DFT results

| Crystal | Space group | System | Theory | Result | experimental value |
|---|---|---|---|---|---|
| Cs | Im-3m | - | r2SCAN | cell parameter a 6.269 angstrom; D_calc 1.791 g/cc; mean nearest-neighbour distance 5.429 angstrom | a = 6.13 Å (bcc), density 1.873 g/cm³ (bcc, 293.2 K) |
| trigonal GaAlN2 | P3m1 | +2% biaxial strain in the (0001) plane | PBE | cell parameter a 3.237 angstrom; c-axis lattice parameter 20.33 angstrom; D_calc 4.490 g/cc; mean nearest-neighbour distance 1.940 angstrom; shortest center-to-vertex distance in the Al coordination polyhedron 1.910 angstrom; longest Al bond length in the first coordination shell 1.950 angstrom | - |
| orthorhombic Pb2HfSnO6 | Pmm2 | +1.6% uniaxial strain along [100] | PBEsol | cell parameter a 4.162 angstrom; length of lattice vector b 8.124 angstrom; c-axis lattice parameter 4.134 angstrom; D_calc 9.592 g/cc; mean nearest-neighbour distance 2.133 angstrom; shortest center-to-vertex distance in the Sn coordination polyhedron 2.013 angstrom | - |
| monoclinic Hf6CN5 | C2/m | -1.6% uniaxial strain along [100] | r2SCAN | cell parameter a 13.77 angstrom; length of lattice vector b 3.213 angstrom; c-axis lattice parameter 6.414 angstrom; D_calc 13.84 g/cc; mean nearest-neighbour distance 2.226 angstrom; shortest center-to-vertex distance in the Hf coordination polyhedron 2.204 angstrom | - |
| MoP2 | C2/m | - | PBEsol | cell parameter a 8.444 angstrom; length of lattice vector b 3.127 angstrom; c-axis lattice parameter 7.450 angstrom; D_calc 6.108 g/cc; mean nearest-neighbour distance 2.381 angstrom; interaxial angle β in the conventional cell 119.2 ° | c = 7.472 Å (X-ray diffraction, on the paper's own axes) |
| TaMo2ReS8 | Pmm2 | -1.5% biaxial strain in the (010) plane | r2SCAN+D3(BJ) | cell parameter a 3.188 angstrom; length of lattice vector b 11.99 angstrom; c-axis lattice parameter 5.475 angstrom; D_calc 6.471 g/cc; mean nearest-neighbour distance 2.392 angstrom; shortest center-to-vertex distance in the S coordination polyhedron 2.372 angstrom | - |
| LuCoGa5 | P4/mmm | -2% uniaxial strain along [001] | PBE | cell parameter a 4.221 angstrom; c-axis lattice parameter 6.617 angstrom; D_calc 8.207 g/cc; mean nearest-neighbour distance 2.599 angstrom; shortest center-to-vertex distance in the Co coordination polyhedron 2.467 angstrom; longest Co bond length in the first coordination shell 2.467 angstrom | unstrained LuCoGa5 (HoCoGa5 type, P4/mmm): a = 4.146, c = 6.708 Å |
| tetragonal Zr2CN | P4/mmm | - | PBEsol | cell parameter a 3.260 angstrom; c-axis lattice parameter 4.612 angstrom; D_calc 7.061 g/cc; mean nearest-neighbour distance 2.305 angstrom; shortest center-to-vertex distance in the C coordination polyhedron 2.305 angstrom; longest C bond length in the first coordination shell 2.306 angstrom | - |
| InGaAl2P4 | Cm | -1.5% biaxial strain in the (001) plane | PBEsol | cell parameter a 12.85 angstrom; length of lattice vector b 3.874 angstrom; c-axis lattice parameter 6.879 angstrom; D_calc 3.560 g/cc; mean nearest-neighbour distance 2.363 angstrom; shortest center-to-vertex distance in the Ga coordination polyhedron 2.331 angstrom | - |
| ScGa4Al3N8 | Pm | - | r2SCAN | cell parameter a 5.526 angstrom; length of lattice vector b 3.193 angstrom; c-axis lattice parameter 10.34 angstrom; D_calc 4.702 g/cc; mean nearest-neighbour distance 1.921 angstrom; interaxial angle β in the conventional cell 90.22 ° | - |
| monoclinic Mo2O3S3 | C2/m | - | PBEsol | cell parameter a 8.463 angstrom; length of lattice vector b 9.336 angstrom; c-axis lattice parameter 3.761 angstrom; D_calc 3.756 g/cc; mean nearest-neighbour distance 2.047 angstrom; interaxial angle β in the conventional cell 90.04 ° | - |
| rhombohedral GeCr2SiTe6 | R3 | - | rVV10 | cell parameter a 6.939 angstrom; c-axis lattice parameter 20.66 angstrom; D_calc 5.611 g/cc; mean nearest-neighbour distance 2.597 angstrom | - |
| tetragonal indium niobate (InNbO4) | P-4m2 | at 4 GPa | PBEsol | cell parameter a 3.488 angstrom; c-axis lattice parameter 5.383 angstrom; D_calc 6.892 g/cc; mean nearest-neighbour distance 2.013 angstrom; shortest center-to-vertex distance in the Nb coordination polyhedron 1.948 angstrom; longest Nb bond length in the first coordination shell 1.948 angstrom | - |
| Mn7CoO12 | R-3 | - | PBE+U | cell parameter a 10.63 angstrom; c-axis lattice parameter 6.369 angstrom | - |
| cubic Ti3AlN | Pm-3m | - | PBEsol | cell parameter a 4.087 angstrom; D_calc 4.490 g/cc; mean nearest-neighbour distance 2.213 angstrom; shortest center-to-vertex distance in the Al coordination polyhedron 2.890 angstrom; longest Al bond length in the first coordination shell 2.890 angstrom | a = 4.11 Å (cubic antiperovskite) |
| monoclinic CoCrV2O8 | C2/m | - | PBE+U | cell parameter a 9.917 angstrom; length of lattice vector b 9.027 angstrom; c-axis lattice parameter 6.959 angstrom; interaxial angle β in the conventional cell 107.6 ° | - |
| In3GaTe2Se2 | Cm | -1% uniaxial strain along [100] | PBE+D3(BJ) | cell parameter a 17.09 angstrom; length of lattice vector b 4.105 angstrom; c-axis lattice parameter 7.124 angstrom; D_calc 5.568 g/cc; mean nearest-neighbour distance 2.651 angstrom; shortest center-to-vertex distance in the Te coordination polyhedron 2.691 angstrom | - |
| tetragonal BaAl2ZrO6 | P4/mmm | - | PBEsol | cell parameter a 3.734 angstrom; c-axis lattice parameter 7.447 angstrom; D_calc 6.054 g/cc; mean nearest-neighbour distance 1.995 angstrom | - |
| orthorhombic TiMnGa2 | Cmmm | +2.25% biaxial strain in the (001) plane | PBEsol | cell parameter a 5.480 angstrom; length of lattice vector b 11.06 angstrom; c-axis lattice parameter 3.793 angstrom; D_calc 7.000 g/cc; mean nearest-neighbour distance 2.668 angstrom; shortest center-to-vertex distance in the Ga coordination polyhedron 2.660 angstrom | - |
| rhombohedral LuAu3Al7 | R-3c | - | r2SCAN | cell parameter a 8.014 angstrom; c-axis lattice parameter 20.89 angstrom; D_calc 8.184 g/cc; mean nearest-neighbour distance 2.629 angstrom; shortest center-to-vertex distance in the Lu coordination polyhedron 3.214 angstrom; longest Lu bond length in the first coordination shell 3.343 angstrom | a = 7.991, c = 20.913 Å (diffraction) |
| orthorhombic CdZnSnO4 | Pmma | - | PBE | cell parameter a 6.268 angstrom; length of lattice vector b 3.306 angstrom; c-axis lattice parameter 9.071 angstrom; D_calc 6.368 g/cc; mean nearest-neighbour distance 2.061 angstrom; shortest center-to-vertex distance in the Sn coordination polyhedron 2.003 angstrom | - |
| tetragonal InAlSb2 | P-4m2 | +0.8% uniaxial strain along [001] | PBEsol | cell parameter a 4.461 angstrom; c-axis lattice parameter 6.352 angstrom; D_calc 5.062 g/cc; mean nearest-neighbour distance 2.710 angstrom; shortest center-to-vertex distance in the Al coordination polyhedron 2.681 angstrom; longest Al bond length in the first coordination shell 2.681 angstrom | - |
| monoclinic CdZn2O3 | Cm | - | PBEsol | cell parameter a 17.36 angstrom; length of lattice vector b 3.314 angstrom; c-axis lattice parameter 5.834 angstrom; D_calc 6.099 g/cc; mean nearest-neighbour distance 2.001 angstrom; interaxial angle β in the conventional cell 109.1 ° | - |
| monoclinic MgCdZnO3 | Cm | +1.5% biaxial strain in the (001) plane | PBE | cell parameter a 12.45 angstrom; length of lattice vector b 3.443 angstrom; c-axis lattice parameter 8.037 angstrom; D_calc 4.974 g/cc; mean nearest-neighbour distance 2.038 angstrom; shortest center-to-vertex distance in the Zn coordination polyhedron 1.991 angstrom | - |